DFT results

At the r²SCAN+U level, MnRhO3 (P63/mmc, #194) (remark: the magnetic order is undecided) shows a maximum local magnetic moment of 3.20 μB and a μ_0M_s of 0.29 T.

According to r²SCAN+rVV10, CaMgTe2 (P3m1, #156) has a shear modulus μ of 11 GPa and a Young's modulus of 31 GPa.

At the revTPSS level, MnB2 (P6/mmm) shows a net magnetization of 0.00 μ_B/atom. In experiments on it, the saturation moment per atom is 0.0833 μB (AlB2 type, bulk magnetic measurements).

According to DFT (r2SCAN), Li2Mn4GeSbN2 (P4/mmm) has a net magnetization of 0.00 μ_B/atom.

According to DFT (r2SCAN), the (111) surface of Gd3Y13O23 (P1) has a surface energy per unit area of 1.00 J/m2.

According to DFT (r2SCAN), a Zr3Ta3Si2B(0001) slab (P-62m, #189) has a surface energy per unit area of 2.54 J/m2.

At the DFT (r2SCAN) level, Ba2GeSiP4 (Pbca) shows a density ρ of 4.08 g/cm^3, an energy relative to the most stable decomposition products of 84 meV atom⁻¹ and a cohesion energy of 4.03 eV atom⁻¹.

At the DFT (r2SCAN) level, TiIrBe2 (Fm-3m, #225) shows an E_form of -0.60 eV atom⁻¹.

According to DFT (r2SCAN), Sr2N2Se (I41/amd, #141) has a maximum local magnetic moment of 0.27 μB, a μ_0M_s of 0.00 T and an energy of the lowest non-ferromagnetic order relative to the ferromagnetic state of -111 meV per magnetic atom.

According to HSEsol, Rb3Nb2S11 (P21/c, #14) has a V/N of 27.3 A^3/atom. As measured, it has a volume of 27.43 Å³/atom (diffraction).

At the DFT-PBEsol level, the (001) surface of W2B (I4/mcm) shows a surface energy per unit area of 3.37 J/m2.

According to DFT (r2SCAN), Ca2CrOsO6 (P21/c) has a density ρ of 6.25 g/cm^3, an energy relative to the most stable decomposition products of -35 meV atom⁻¹ and a cohesion energy of 5.72 eV atom⁻¹.

At the HSEsol level, Ag3VO4 (P21/c, #14) shows a calculated smallest direct gap of 2.60 eV, a density ρ of 6.14 g/cm^3 and an energy relative to the most stable decomposition products of 30 meV atom⁻¹.

According to r²SCAN+U, Sc2TiO5 (Cmcm) has a V/N of 12.5 A^3/atom.

At the r²SCAN+U level, Fe17O24 (Pm) shows a shear modulus μ of 57 GPa and a Young's modulus of 155 GPa.

At the r²SCAN+rVV10 level, NiCoMnMo4B7N7SeS7Br3Cl3 (P3, #143) shows a V/N of 16.5 A^3/atom.

At the DFT (r2SCAN) level, Li5N (C2/c, #15) shows an E_form of -0.26 eV atom⁻¹.

According to DFT (r2SCAN), LiSm2YTe5 (P2/c, #13) has a density ρ of 5.68 g/cm^3 and an energy relative to the most stable decomposition products of 2 meV atom⁻¹.

At the DFT (r2SCAN) level, GeIr2O6 (P-421m, #113) shows a maximum local magnetic moment of 0.32 μB, a μ_0M_s of 0.00 T, an absolute spin polarisation at the Fermi level of 0.00 % and an energy of the lowest non-ferromagnetic order relative to the ferromagnetic state of -12 meV per magnetic atom.

According to DFT (r2SCAN), Pt2IrO6 (Pmma, #51) (no spin) has an E_form of -0.71 eV atom⁻¹.

At the r²SCAN+rVV10 level, Nb4P3N (Imm2, #44) shows a net magnetization of 0.00 μ_B/atom.

According to DFT (r2SCAN), Tb2Zn3Ge5 (Pm, #6) has a V/N of 20.4 A^3/atom.

According to hybrid DFT (HSE06), LiVF3 (P6322, #182) has a calculated smallest direct gap of 4.81 eV.

According to DFT (r2SCAN), MgHf2TaN5 (P1) (no spin) has a V/N of 12.3 A^3/atom.

At the hybrid DFT (HSE06) level, Tl3In2O5(OH)5 (Pm, #6) shows a calculated smallest direct gap of 1.75 eV and a calculated electronic band gap Eg with SOC included of 1.71 eV.

At the r²SCAN+rVV10 level, ScAlZrSe5 (C2/m, #12) shows a V/N of 25.2 A^3/atom.

According to r²SCAN+U, CaNiScO4 (P21, #4) has a calculated Eg of 0.99 eV.

At the r²SCAN+rVV10 level, Al2HfTe5 (P21/m, #11) shows a V/N of 32.4 A^3/atom.

At the DFT (r2SCAN) level, CoPd3Cu4 (Im-3m, #229) (remark: the magnetic order is undecided) shows a net magnetization of 0.00 μ_B/atom.

According to r²SCAN+DMFT at 600 K with a fixed double counting, paramagnetic, HfMoC2 (R3m, #160) has an energy gap from paramagnetic DMFT of 0.0 eV, a mass enhancement m*/m from DFT+DMFT of 1.00, a DMFT-calculated electronic heat capacity coefficient per f.u. of 0.3 mJ/(mol K²), a largest instantaneous local magnetic moment along one axis from DMFT of 1.71 μB and a maximum persistent local magnetic moment along one axis in the paramagnetic state (DMFT) of 0.10 μB.

At the DFT (r2SCAN) level, Fe4CoNi3 (Im-3m, #229) shows a net magnetization of 2.04 μ_B/atom.

At the r²SCAN+rVV10 level, RuIrO5 (Pmn21, #31) shows a V/N of 11.3 A^3/atom.